First-principles data

PBE0 gives monoclinic lithium gold oxide Li₅AuO₄ [C2/m] a formation enthalpy of -1.6 eV per atom.
r2SCAN predicts that Mg4Co7Ge [P-3m1] has a formation enthalpy of 0.0 eV per atom.
r2SCAN+rVV10 gives tetragonal HgGaS₂Cl [I-4] a formation enthalpy of -0.7 eV per atom.
r2SCAN+rVV10 predicts that rhombohedral lithium cadmium vanadium selenide Li₃Cd₂₀VSe₂₄ [R3] has a formation enthalpy of -0.7 eV per atom.
r2SCAN+rVV10 gives tetragonal sodium aluminum germanide Na₅Al₃₂Ge₄ [P4mm] a formation enthalpy of -0.1 eV per atom.
r2SCAN+U predicts that rhombohedral CuCrO₂ (copper(I) chromite) [R-3m] has a formation enthalpy of -1.8 eV per atom. Measurements on CuCrO2 (R-3m) find a formation enthalpy of -670.8 kJ/mol (delafossite 3R, powder, 298 K, third-law analysis of literature emf data with measured heat capacity).
HSE06 predicts that low-pressure magnesium boronitride has a formation enthalpy of -0.9 eV per atom.
r2SCAN gives rhombohedral calcium lead bismuth telluride Ca₃Pb₃Bi₆Te₁₆ [R-3m] a formation enthalpy of -0.6 eV per atom.
r2SCAN+rVV10 predicts that orthorhombic cesium lithium cadmium telluride CsLiCdTe₂ [Cccm] has a formation enthalpy of -1.1 eV per atom.
r2SCAN predicts that trigonal cobalt hafnium telluride Co₂HfTe₂ [P-3m1] has a formation enthalpy of -0.3 eV per atom.
r2SCAN+rVV10 predicts that monoclinic magnesium rhodium silver antimonide Mg₂RhAgSb₂ [P2₁/m] has a formation enthalpy of -0.4 eV per atom.
r2SCAN gives monoclinic niobium vanadium nitride Nb₇VN₁₂ [Pm] a formation enthalpy of -1.1 eV per atom.
r2SCAN+rVV10 predicts that orthorhombic InAs (indium monoarsenide) [Pnnm] has a formation enthalpy of -0.3 eV per atom. Measurements on InAs (F-43m) find a formation enthalpy of -57.8 kJ/mol.
r2SCAN gives cubic titanium tungsten cobalt oxide Ti₃WCo₂O [Fd-3m] a formation enthalpy of -1.0 eV per atom.
r2SCAN predicts that cubic barium scandium neptunium oxide Ba₄Sc₃NpO₁₂ [Im-3m] (NSP calculation) has a formation enthalpy of -3.3 eV per atom.
r2SCAN gives trigonal zirconium cadmium lead boride Zr₅Cd₄PbB₈ [P-3m1] a formation enthalpy of -0.7 eV per atom.
r2SCAN+U+rVV10 predicts that tetragonal CoO (cobaltous oxide) [P4/nmm] has a formation enthalpy of -0.9 eV per atom. Experimentally, CoO (cubic, Fm-3m) has a formation enthalpy of -239.3 kJ/mol (298 K).
r2SCAN gives CrZn12 [Im-3] (no spin) a formation enthalpy of 0.1 eV per atom.
r2SCAN gives YB3O6 [C2/c] a formation enthalpy of -2.9 eV per atom.
r2SCAN+U predicts that monoclinic HgFe₁₆Ge₇O₃₂ [Cm] has a formation enthalpy of -1.6 eV per atom.
r2SCAN predicts that rhombohedral zirconium lead carbide Zr₄Pb₂C₃ [R-3m] has a formation enthalpy of -0.8 eV per atom.
r2SCAN+U+rVV10 gives alpha-NiMoO4 [C2/m] a formation enthalpy of -1.7 eV per atom. As measured, it has a formation enthalpy of -251.3 kcal/mol (298 K).
r2SCAN+rVV10 gives hexagonal Rb₂Si₄O₉ [P-62m] a formation enthalpy of -2.8 eV per atom. Experimentally, Rb2Si4O9 (phase not stated) has a formation enthalpy of -1030 kcal/mol, or -2.978 eV/atom (298 K).
r2SCAN predicts that trigonal In₃Sb₄Se₃ [P-3m1] has a formation enthalpy of -0.4 eV per atom.